Calculated properties

When K2CO3 (P63/mmc) (+1.5% uniaxial strain along [0001]) is calculated with PBE, the volume per atom is 17.4 Å³ per atom. Experimentally, unstrained K2CO3 (P21/c) has a volume of 15.71 Å³/atom (diffraction).
We ran LDA on Pb2ZrTiO6 (R3m) (+1.6% biaxial strain in the (0001) plane) and found that its volume per atom is 13.2 Å³ per atom.
When Si2N2O (Cmc21) (at 4 GPa) is calculated with PBEsol, the volume per atom is 11.6 Å³ per atom. When Si2N2O (Cmc21) at ambient pressure is measured, the volume is 11.70 Å³/atom (diffraction).
When tetragonal Al$_{2}$CoCu (P4/mmm) (+0.8% uniaxial strain along [110]) is calculated with MACE-MPA-0 (machine-learned potential), the volume per atom is 12.3 Å³ per atom.
When tetragonal YNi$_{2}$B$_{2}$C (I4/mmm) (+2% biaxial strain in the (001) plane) is calculated with PBE, the volume per atom is 11.1 Å³ per atom.
We ran SevenNet-0 (machine-learned potential) on rhombohedral BaPbF$_{2}$Br$_{2}$ (R$\bar{3}$m) and found that its volume per atom is 29.4 Å³ per atom.
When orthorhombic La$_{2}$PtAlSn$_{2}$ (Imm2) is calculated with rev-vdW-DF2, the volume per atom is 27.1 Å³ per atom.
When orthorhombic Au$_{3}$Ag$_{3}$Sn$_{2}$ (Pmm2) (at 10 GPa) is calculated with PBEsol, the volume per atom is 17.4 Å³ per atom.